Simulation summary

At the PBEsol+SOC level, CrGeF6 in R-3 shows a total magnetic moment per atom of 0.50 μ_B/atom.

At the PBEsol level, Ga4NP2As in Cm shows an average volume per atom of 18.1 Å3/atom.

According to LDA, ordered TaW0.5Mo0.5P2 in Amm2 has a computed Eg of 0.00 eV.

At the r2SCAN level, Hf2S in P-3m1 shows a density of electronic states g(E) within roughly 0.4 eV on either side of the Fermi level of 0.283 states/eV per atom and a highest zone-center phonon frequency of the computed cell of 344.2 cm-1.

According to LDA, ordered Cs0.5Na0.5ZnP in P4mm has a c13 of 14.29 GPa, a c33 of 36.15 GPa, a c44 of 3.96 GPa and a Poisson's ratio (Voigt–Reuss–Hill average) of 0.318.

At the HSE06+D3 level, ε-InSe in P-6m2 (-3% uniaxial strain along [0001]) shows a computed lowest direct bandgap of 0.970 eV. Experimentally, unstrained InSe (P-6m2) has a band gap of 1.31 eV (4 K, near-band-edge photoluminescence peak).

At the PET-OMAD-S (machine-learned potential) level, SnAlMo6 in Pm-3 shows an isotropic shear modulus μ (Hill approximation) of 124.3 GPa, an E_Hill of 315.1 GPa, a highest zone-center phonon frequency of the computed cell of 328.3 cm-1, an energy of mixing ΔE_mix (reference states: Mo3Sn and Mo3Al, both in space group Pm-3n) of 5.356 meV per atom, a Poisson's ratio (Voigt–Reuss–Hill average) of 0.268 and a longitudinal wave velocity of the polycrystalline aggregate of 6.384 km/s.

According to MS0, OsTaLiSi in F-43m has an average volume per atom of 13.6 Å3/atom.

At the GAM level, L12 Pt3V (uniaxial strain ∥ [001]: +1.5%) shows a lowest zone-center optical phonon frequency (negative if imaginary) of 122.1 cm-1.

At the rVV10 level, Zr3S2Se4 in P3m1 shows a c13 of 11.69 GPa, a c33 of 43.50 GPa, a c44 of 10.55 GPa and a Poisson's ratio (Voigt–Reuss–Hill average) of 0.242.

At the PBEsol level, Zn2Pt2Si in P-3m1 shows an average volume per atom of 15.4 Å3/atom.

At the PBEsol level, Ag4ScY in C2/m (+1.5% (010) biaxial strain, out-of-plane dimension fixed) (remark: without LO-TO splitting) shows a maximum zone-center phonon frequency (no LO-TO splitting) of 213 cm-1.

According to PBEsol, ZrHf5O6 in P-6 has a lowest zone-center optical phonon frequency (negative if imaginary) of 129.8 cm-1.

At the HSE06 level, Hg3In3As2PSe3 in Cm (+1.5% biaxial strain in the (010) plane) shows an average volume per atom of 29.0 Å3/atom.

At the LDA level, Pt2AgSi in C2/m shows a density of electronic states g(E) within roughly 0.2 eV on either side of the Fermi level of 0.311 states/eV per atom.

According to RPA@r2SCAN, SrCdO2 in R-3m has an E_form of -2.13 eV per atom.

According to MACE-MPA-0 (machine-learned potential), Pb4Sn2SeTe5 in P3m1 has a c44 of 26.10 GPa, a Poisson's ratio (Voigt–Reuss–Hill average) of 0.279, a longitudinal wave velocity of the polycrystalline aggregate of 2.895 km/s, a S-wave velocity of the polycrystalline material of 1.603 km/s and a Debye temperature from elastic wave velocities of 164.7 K.

According to PBEsol+DMFT, delafossite copper aluminum oxide in R-3m (ε_biax = -2% in the (11-20) plane) has a computed Eg of 4.24 eV.

According to PBEsol, NbLaS4 in I4_1/a (remark: doubtful) has an average ε∞ of 9.326 and a polarization-averaged long-wavelength refractive index of 3.054.

According to HSE06, Mo2Nb2CN2 in Imm2 has an average volume per atom of 11.3 Å3/atom.

According to HSE06, Ni2PtSi4 in R-3m (external pressure of 3 GPa) has a lowest zone-center optical phonon frequency (negative if imaginary) of 76.26 cm-1.

At the PBEsol level, chalcopyrite cadmium germanium phosphide shows a K0 of 73 GPa.

At the r2SCAN level, TiIn2ZnO6 in R3 (uniaxial strain ∥ [0001]: -4.5%) shows a lowest zone-center optical phonon frequency (negative if imaginary) of 123.1 cm-1, an average ε∞ of 4.948, a polarization-averaged long-wavelength refractive index of 2.224 and an optical anisotropy Δn (ne − no) of -0.149.

According to OFR2, NaGaVO4 in I-4 has a total magnetic moment per atom of 0.14 μ_B/atom.

At the r2SCAN level, Mn2EuP2 in P-3m1 shows a density of electronic states g(E) within roughly 0.2 eV on either side of the Fermi level of 0.907 states/eV per atom, an electron spin polarization in an energy window around EF of 6.22 % and a largest local spin magnetic moment μ_spin of 6.728 μ_B.

At the r2SCAN level, Sn9C in R3m (remark: without LO-TO splitting) shows a maximum zone-center phonon frequency (no LO-TO splitting) of 523 cm-1.

At the revTPSS level, ZrSnSe2Te2 in P2/m shows a density of electronic states g(E) within roughly 0.2 eV on either side of the Fermi level of 0.340 states/eV per atom.

At the PBEsol level, AuBGeO4 in I-4 (at the lattice parameters of AgBGeO4) shows a computed lowest direct bandgap of 0.828 eV.

At the optB88-vdW level, Ti8Fe2ZnCd in I4/mmm shows a computed Eg of 0.00 eV.

At the HISS level, TaRhPtCu in F-43m shows an average volume per atom of 14.5 Å3/atom.

At the r2SCAN level, MgPb3Se2Te2 in R3m shows an average volume per atom of 29.9 Å3/atom.

According to HSE06, zinc germanate in Imma (remark: without LO-TO splitting) has a maximum zone-center phonon frequency (no LO-TO splitting) of 712 cm-1. When Zn2GeO4 (R-3) is measured, the highest zone-centre phonon is 802 cm⁻¹ (micro-Raman).